First-principles data

We ran TPSS on InGaAl2Sb4 [Cm] (+0.5% uniaxial strain along [001]) and found that its theoretical E_gap is 0.55 eV.
We ran PBE on tetragonal praseodymium oxychloride [P4/nmm] (+3% biaxial strain in the (001) plane, other dimensions held) and found that its theoretical E_gap is 0.00 eV.
When trigonal Al₂YN₃ [P3̄m1] is calculated with LDA, the theoretical E_gap is 1.40 eV.
We ran r2SCAN on In4Al2B2Sb3As5 [P1] and found that its theoretical E_gap is 0.00 eV.
When trigonal Mo₃Ta₃C₄ [P3m1] (+1.6% biaxial strain in the (0001) plane) is calculated with PBE, the theoretical E_gap is 0.00 eV.
We ran PBEsol on monoclinic Al₃GaIn₂N₆ [Cm] (-2.4% uniaxial strain along [100]) and found that its theoretical E_gap is 1.61 eV.
When a sheet of Zr2TaNbS4Se4 is calculated with GFN1-xTB (tight binding), the theoretical E_gap is 0.00 eV.
We ran HSE06 on CdHg2S3 [P3m1] (on the lattice of CdHg2Se3) and found that its theoretical E_gap is 0.65 eV.
We ran r2SCAN on tetragonal ordered Hf₀.₅Zr₀.₅O₂ [P4̄m2] and found that its theoretical E_gap is 4.85 eV.
We ran SCAN on SnSi2O6 [C222] and found that its theoretical E_gap is 3.69 eV.
We ran r2SCAN on orthorhombic palladium monosilicide [Pmmn] (at 1.5 GPa) and found that its theoretical E_gap is 0.00 eV. Measurements on PdSi (B31, Pnma) at ambient pressure find a band gap of 0 eV (a metal, no gap).
When monoclinic NaOH [P21/m] is calculated with LDA, the theoretical E_gap is 2.60 eV.
We ran HSE06@PBE on monoclinic ordered In₀.₁₂₅Ga₀.₆₂₅Al₀.₂₅As [Cm] and found that its theoretical E_gap is 0.85 eV.
We ran rev-vdW-DF2 on hexagonal WTaSe₄ [P6̄m2] (+4.5% biaxial strain in the (0001) plane, other dimensions held) and found that its theoretical E_gap is 0.00 eV.
When cubic lead hafnate [Pm3̄m] (started as Pm-3m) is calculated with mBJ, the theoretical E_gap is 3.57 eV. In the lab, PbHfO3 (perovskite, Pbam) shows a band gap of 3.4 eV (optical measurement).
When trigonal ordered GaTe₀.₇₅S₀.₂₅ [P3m1] (-2% biaxial strain in the (0001) plane) is calculated with PBE+D3(BJ), the theoretical E_gap is 0.53 eV.
When In3GaAsSb3 [Pmm2] is calculated with LDA, the theoretical E_gap is 0.00 eV.
We ran r2SCAN+rVV10 on hexagonal gallium(II) sulfide [P6₃mc] (+3.38% shear strain between [1-100] and [11-20]) and found that its theoretical E_gap is 1.65 eV. As measured, unstrained GaS (beta polytype, hexagonal, P63/mmc) has a band gap of 2.59 eV (77 K).
We ran PBEsol on epsilon-Hf₃N₂ (-1% uniaxial strain along [0001]) and found that its theoretical E_gap is 0.00 eV.
We ran PBEsol on orthorhombic magnesium silicon phosphide [Pna2₁] and found that its theoretical E_gap is 1.73 eV. Experiment gives MgSiP2 (chalcopyrite, I-42d) a band gap of 2.03 eV.
We ran LDA on hexagonal WSSe [P6̄m2] (-2.4% biaxial strain in the (0001) plane) and found that its theoretical E_gap is 0.52 eV. When WSSe (P3m1) is measured, the optical gap is 1.9 eV (film, 1 layer, 0 K, photoluminescence).
We ran GW (G0W0 from PBE) on SiO2 [P6222] (+1.5% biaxial strain in the (10-10) plane) and found that its theoretical E_gap is 8.55 eV. When unstrained SiO2 (phase not stated) is measured, the band gap is 9.0 eV (indirect).
When La2TiFeO6 [P4/mmm] (at 5 GPa) is calculated with rVV10, the theoretical E_gap is 0.00 eV.
We ran PBE0 on tetragonal perovskite BTO and found that its theoretical E_gap is 3.91 eV. Measurements on it find a band gap of 3.1 eV (undoped, approximate).
When rock salt sodium bromide [Fm3̄m] (at 1.5 GPa) is calculated with HSE06@PBE, the theoretical E_gap is 5.51 eV. In the lab, NaBr (NaCl structure, Fm-3m) at ambient pressure shows a band gap of 7.5 eV (approximate value).
We ran PBEsol on Hf2SSe2Te [P3m1] (P3m1 order with 20% unlike pairs) and found that its theoretical E_gap is 0.00 eV.
We ran PBEsol on orthorhombic VSi [Amm2] (+1% uniaxial strain along [001], other dimensions held) and found that its theoretical E_gap is 0.00 eV.
When a sheet of indium monotelluride is calculated with HSEsol, the theoretical E_gap is 2.36 eV.
When tetragonal sulfur diiodide [P4₂/mnm] is calculated with rSCAN, the theoretical E_gap is 1.14 eV.
When HgTe [P3221] (+2% biaxial strain in the (0001) plane, other dimensions held) is calculated with HSE06@PBE, the theoretical E_gap is 1.37 eV. As measured, unstrained HgTe (F-43m) has a band gap of 0 eV (a semimetal, at an unstated temperature).
We ran PBE+D3(BJ) on ZrMoTeO8 [P3m1] and found that its theoretical E_gap is 3.09 eV.
When wurtzite silicon carbide (started as wurtzite) is calculated with HSE06+D3(BJ), the theoretical E_gap is 3.18 eV. In experiments on it, the band gap is 3.3 eV (2H, indirect).